Simulation summary

crystal & symmetry & case & functional & remark & result & experiment \\
\hline
Au7In3Sn2Bi3 & P3m1 & - & PET-MAD-S 1.6 (machine-learned potential) & - & formation energy per atom -0.04 eV/atom & - \\
Hg$_{3}$S$_{2}$Se & I-4m2 & on the lattice of Cd3S2Se & PET-OMat-S (machine-learned potential) & - & bulk elastic modulus 54 GPa & - \\
ordered Sn$_{0.5}$Ge$_{1.5}$SiN$_{4}$ & Pm & - & PBEsol & - & atomic volume 12.2 Å³/atom & - \\
AuLiSe & P4/mmm & - & PBE & - & density of electronic states g(E) within roughly 0.2 eV on either side of the Fermi level 0.300 states/eV per atom; average band velocity magnitude at E$_{F}$ 6.398 10⁵ m/s & - \\
BaCoGe & P2$_{1}$3 & - & PBE & - & lattice constant a 6.597 angstrom & - \\
InAl$_{2}$N$_{3}$ & Cc & -1.5% biaxial strain in the (001) plane & PBEsol & - & theoretical direct band gap 2.191 eV & - \\
PbCd5S3Se3 & Cm & - & PBEsol & - & minimum first-shell distance around Pb 2.741 angstrom; first-shell Pb bond distance (max.) 2.921 angstrom & - \\
Zr$_{2}$TiSiO$_{8}$ & Cmmm & - & optB88-vdW & - & hole eff. mass (directional harmonic avg.) 1.968 m₀ & - \\
ordered In$_{0.5}$Al$_{0.5}$N & Pmn2$_{1}$ & - & LAK & - & theoretical bandgap 1.69 eV & In0.5Al0.5N (alloy, wurtzite, P63mc): optical gap = 2.56 eV (film, sputtered on sapphire, degenerate n-type 10^20-10^21 cm-3, Burstein-Moss shifted) \\
ordered Ta$_{0.5}$Nb$_{0.5}$P & Pmmn & - & SevenNet-l3i5 (machine-learned potential) & - & formation energy per atom -0.69 eV/atom & - \\
SrV$_{2}$P$_{4}$O$_{14}$ & P-1 & - & r2SCAN & - & largest single-site spin moment (m$_{max}$) 1.870 μ_B & - \\
fluorite-type CoSi$_{2}$ & - & - & GFN1-xTB (tight binding) & - & G$_{H}$ 43.85 GPa; isotropic Young's modulus in the Voigt–Reuss–Hill (VRH) scheme 121.3 GPa; elastic constant C$_{11}$ 217.0 GPa; elastic constant C$_{12}$ 151.4 GPa; elastic constant C$_{44}$ 53.24 GPa & Young's modulus = 160 GPa, C11 = 225 GPa (single crystal, 298 K, ultrasonic), C12 = 138 GPa (single crystal, 298 K, ultrasonic), C44 = 84 GPa (single crystal, 298 K, ultrasonic) \\
Pb$_{2}$SnO$_{4}$ & P4$_{2}$/mbc & at 6 GPa & PBE & - & lattice constant a 8.592 angstrom; unit cell dimension c 6.336 angstrom; density 8.480 g/cm3; mean nearest-neighbour distance 2.116 angstrom; minimum first-shell distance around Pb 2.216 angstrom; first-shell Pb bond distance (max.) 2.309 angstrom & Pb2SnO4 (tetragonal, P42/mbc) at ambient pressure: a = 8.738, c = 6.313 Å \\
ReMoO$_{6}$ & P4mm & - & PET-OMAD-S (machine-learned potential) & - & G$_{H}$ 110.0 GPa; isotropic Young's modulus in the Voigt–Reuss–Hill (VRH) scheme 283.3 GPa; elastic constant C$_{11}$ 371.9 GPa; elastic constant C$_{12}$ 239.0 GPa; elastic constant C$_{13}$ 100.3 GPa; elastic constant C$_{33}$ 396.4 GPa & - \\
HfZr3N4 & C2/m & - & rev-vdW-DF2 & - & density of electronic states g(E) within roughly 0.2 eV on either side of the Fermi level 0.309 states/eV per atom & - \\
VCuCl$_{2}$F & C2/m & - & BLYP & - & net spin moment 0.00 μB/atom & - \\
alpha-Sn & Fd-3m & - & PBEsol & - & Vickers hardness H$_{V}$ from an empirical formula 3.366 GPa; longitudinal acoustic velocity (polycrystalline average) 3.563 km/s; v$_{t}$ (polycrystal) 1.987 km/s; θ$_{D}$ from the mean sound velocity 201.5 K & Debye temperature = 210 K (gray, calorimetric, low-temperature limit); Sn (I41/amd): longitudinal speed of sound = 3390 m/s (polycrystal), transverse speed of sound = 1670 m/s (298 K, rolled); Sn (body-centred tetragonal, I41/amd): Knoop hardness = 7 kgf/mm² \\
AlPO$_{4}$ & I-4 & -1% biaxial strain in the (001) plane & r2SCAN+D4 & - & average high-frequency dielectric constant 2.110; orientationally averaged refractive index in the long-wavelength limit 1.452; extraordinary minus ordinary refractive index 0.006 & unstrained AlPO4 (P3221): electronic permittivity = 2.35 (along c, optical value quoted from Weber's handbook); unstrained AlPO4 (berlinite, P3121): refractive index = 1.524 (mean of ordinary and extraordinary indices, wavelength not clearly stated) \\
B1 ScN & - & - & PBE & - & bulk elastic modulus 195 GPa & bulk modulus = 221 GPa (powder, synchrotron XRD in a diamond anvil cell to 53.9 GPa) \\
Ta$_{2}$Nb$_{3}$C$_{2}$N$_{3}$ & Amm2 & +2% biaxial strain in the (001) plane & WC & - & density of electronic states g(E) within roughly 0.2 eV on either side of the Fermi level 0.510 states/eV per atom & - \\
AlGaPAs & Pmc21 & at 2 GPa & PBEsol & doubtful & average high-frequency dielectric constant 10.13; orientationally averaged refractive index in the long-wavelength limit 3.183 & - \\
Hf$_{2}$CN & P4/mmm & - & PBE & - & atomic volume 12.1 Å³/atom & - \\
TiSi$_{2}$ & Immm & - & PBE & - & electronic DOS g(E$_{F}$) 0.466 states/eV per atom; average band velocity magnitude at E$_{F}$ 6.083 10⁵ m/s & - \\
Bi$_{2}$Sb$_{4}$Se$_{6}$Te$_{3}$ & - & sheet, -1.2% biaxial strain in its plane & PBE+D3(BJ) & - & VBM depth below vacuum 5.52 eV & - \\
Pb$_{2}$SnTiO$_{6}$ & P4/mmm & at 9 GPa & PBEsol & - & volume change -4.498 % & - \\
La$_{2}$AlNiO$_{6}$ & P4/mmm & -1% biaxial strain in the (001) plane & r2SCAN & - & density of electronic states g(E) within roughly 0.2 eV on either side of the Fermi level 0.116 states/eV per atom; electron spin polarization in an energy window around E$_{F}$ -4.64 % & - \\
Ge$_{2}$SbInTe$_{5}$ & P3m1 & -1.2% biaxial strain in the (0001) plane & rVV10 & - & atomic volume 31.0 Å³/atom & - \\
ilmenite-type ZnSiO3 & R-3 & -1.5% uniaxial strain along [1-100] & MACE-MPA-0 (machine-learned potential) & - & strain energy per atom 1.837 meV/atom; uniaxial tensile stress (negative in compression) -4.152 GPa & - \\
ordered In$_{0.5}$Ga$_{0.5}$As$_{0.5}$P$_{0.5}$ & Pmm2 & - & PET-OMAD-S (machine-learned potential) & - & G$_{H}$ 32.07 GPa; isotropic Young's modulus in the Voigt–Reuss–Hill (VRH) scheme 82.47 GPa & - \\
NbW$_{2}$MoS$_{5}$Te$_{3}$ & Pm & -2% biaxial strain in the (001) plane & rev-vdW-DF2 & - & density of electronic states g(E) within roughly 0.4 eV on either side of the Fermi level 0.376 states/eV per atom; strain energy per atom 9.913 meV/atom; average of the two in-plane principal stresses (tension taken as positive) -3.915 GPa & - \\
Na2TaNbO6 & R3 & +0.75% biaxial strain in the (0001) plane & PBE & without LO-TO splitting & highest phonon wavenumber at q = 0 (without LO–TO splitting) 759 cm⁻¹ & - \\
InAuO & P4/mmm & - & WC & doubtful: it relaxed to a cell whose proportions differ from the given one's by over 8% & atomic volume 17.3 Å³/atom & - \\